* HgGaTeSeBr (space group #8): r2SCAN+rVV10 heat of formation -0.51 eV/atom
* NaTh2B3N6 (space group #2): r2SCAN+rVV10 heat of formation -1.46 eV/atom
* NaLaMgWO6 (space group F-43m): r2SCAN heat of formation -2.84 eV/atom
* sodium zinc arsenide (NaZnAs) (space group #62): r2SCAN heat of formation -0.54 eV/atom
* bismuth telluride (Bi4Te5) (space group #12): r2SCAN+rVV10 heat of formation -0.25 eV/atom; vs expt.: Bi4Te5 (P-3m1): formation enthalpy -149.2 kJ/mol (powder, 298 K, EMF of concentration cells)
* yttrium cobalt titanium nitride (Y2CoTi2N5) (space group #8): r2SCAN heat of formation -1.51 eV/atom
* MnPd3 intermetallic (space group #194): revTPSS heat of formation -0.22 eV/atom
* Ta9W3Fe14 intermetallic (space group #160): r2SCAN heat of formation -0.07 eV/atom
* strontium bismuth ruthenium oxide (Sr2Bi3RuO12) (space group #5): r2SCAN heat of formation -1.53 eV/atom
* GaSbO4 (gallium antimonate) (space group #109): r2SCAN+rVV10 heat of formation -1.87 eV/atom
* ThFe2 intermetallic (space group #194): r2SCAN heat of formation 0.08 eV/atom
* titanium iron carbide (Ti5Fe3C) (space group #123): r2SCAN heat of formation -0.36 eV/atom
* gallium oxide (Ga3O4) (space group #58): r2SCAN heat of formation -1.98 eV/atom
* Mg3AsP (space group #156): r2SCAN+rVV10 heat of formation -0.77 eV/atom
* ScZrFe4 intermetallic (space group #216): r2SCAN heat of formation -0.21 eV/atom
* Zn4PF5 (space group #3), treated as non-magnetic: r2SCAN+rVV10 heat of formation -2.00 eV/atom
* In2TeSe2 (space group I41md): r2SCAN+rVV10 heat of formation -0.58 eV/atom
* NbWMn6 intermetallic (space group #129): r2SCAN heat of formation 0.01 eV/atom
* In2S3 (indium(III) sulfide) (space group #156), treated as non-magnetic: r2SCAN+rVV10 heat of formation -0.75 eV/atom; vs expt.: In2S3 (I41/amd): formation enthalpy -355.8 kJ/mol (298 K)
* calcium aluminum telluride (CaAl2Te4) (space group #125): r2SCAN+rVV10 heat of formation -0.92 eV/atom
* MgTi3O4 (space group C2/m): r2SCAN+U heat of formation -2.68 eV/atom
* SrRuN (space group P42/mmc): PBEsol heat of formation -0.35 eV/atom
* RaAt2 (space group #225): r2SCAN heat of formation -1.78 eV/atom
* Y4Mn3Al5 intermetallic (space group #187): r2SCAN heat of formation -0.39 eV/atom
* CrB2 (chromium diboride) (space group #194): r2SCAN heat of formation -0.33 eV/atom; vs expt.: CrB2 (C32, hexagonal, P6/mmm): formation enthalpy -31 kcal/mol, or -0.448 eV/atom
* bismuth molybdenum oxide (BiMoO3) (space group #14): r2SCAN+rVV10 heat of formation -1.69 eV/atom
* hafnium zinc silicide (HfZnSi2) (space group #131): r2SCAN heat of formation -0.23 eV/atom
* Ir2Si3 (space group Cmc21): r2SCAN heat of formation -0.50 eV/atom
* GeW2O6 (space group #63): r2SCAN heat of formation -2.00 eV/atom
* Sc2SiTe5 (space group #14), treated as non-magnetic: r2SCAN+rVV10 heat of formation -0.87 eV/atom
* yttrium titanium oxide (YTi3O6) (space group #206): r2SCAN+U heat of formation -3.30 eV/atom
* Ga5Ge2Bi (space group #14): r2SCAN heat of formation 0.05 eV/atom